## B2 PdCu (Pm-3m), at 10 GPa
DFT (PBEsol) results
a: 2.915 Å
D_calc: 11.40 g/cm^3
mean nearest-neighbour distance: 2.524 Å
shortest bond length from Cu to its first coordination sphere: 2.524 Å
distance from Cu to its farthest first-shell neighbor: 2.524 Å
volume change: -4.654 %
experimental value: PdCu (Pm-3m) at ambient pressure: a = 2.988 Å

## stishovite (SiO₂) (P4₂/mnm), at 4 GPa
DFT (PBEsol) results
a: 4.174 Å
lattice parameter c: 2.672 Å
D_calc: 4.286 g/cm^3
mean nearest-neighbour distance: 1.762 Å
shortest bond length from Si to its first coordination sphere: 1.762 Å
distance from Si to its farthest first-shell neighbor: 1.803 Å
experimental value: SiO2 (P42/mnm) at ambient pressure: a = 4.179, c = 2.665 Å (powder); SiO2 (stishovite, P42/mnm) at ambient pressure: density = 4.285 g/cm³ (296 K, X-ray diffraction)

## half-Heusler ZrNiSn
DFT (PBEsol) results
a: 6.070 Å
D_calc: 7.978 g/cm^3
mean nearest-neighbour distance: 2.628 Å
average distance from Zr to its 4 nearest neighbors: 2.628 Å
experimental value: a = 6.109 Å (neutron powder diffraction), density = 7.81 g/cm³ (MgAgAs type, X-ray density, X-ray powder diffraction)

## B11 TiAg
DFT (PBEsol) results
a: 2.873 Å
lattice parameter c: 8.032 Å
D_calc: 7.802 g/cm^3
mean nearest-neighbour distance: 2.819 Å
experimental value: a = 4.11 Å (tP4)

## zircon LuVO₄
DFT (PBEsol) results
a: 7.018 Å
lattice parameter c: 6.187 Å
D_calc: 6.320 g/cm^3
mean nearest-neighbour distance: 1.798 Å
average distance from Lu to its 8 nearest neighbors: 2.318 Å
experimental value: a = 7.023, c = 6.231 Å (zircon, 298 K, powder XRD Rietveld), density = 6.266 g/cm³ (zircon-type, single crystal, 296 K, X-ray density, single-crystal X-ray diffraction)

## cubic GaP, -3% biaxial strain in the (111) plane
DFT (PBEsol) results
a: 5.356 Å
D_calc: 4.360 g/cm^3
mean nearest-neighbour distance: 2.311 Å
shortest bond length from Ga to its first coordination sphere: 2.311 Å
distance from Ga to its farthest first-shell neighbor: 2.345 Å
relative change in the (111) interplanar spacing: 1.378 %
experimental value: unstrained GaP (zincblende, F-43m): a = 5.45 Å (table headed low temperature), density = 4.13 g/cm³ (300 K)

## ordered ZnS₀.₅Se₀.₅ (P3m1)
DFT (PBEsol) results
a: 3.875 Å
lattice parameter c: 6.371 Å
D_calc: 4.847 g/cm^3
mean nearest-neighbour distance: 2.348 Å
shortest bond length from Se to its first coordination sphere: 2.409 Å
distance from Se to its farthest first-shell neighbor: 2.443 Å

## ordered Cd₀.₅Zn₀.₅Se (P4̄m2)
DFT (PBEsol) results
a: 4.125 Å
lattice parameter c: 5.919 Å
D_calc: 5.536 g/cm^3
mean nearest-neighbour distance: 2.500 Å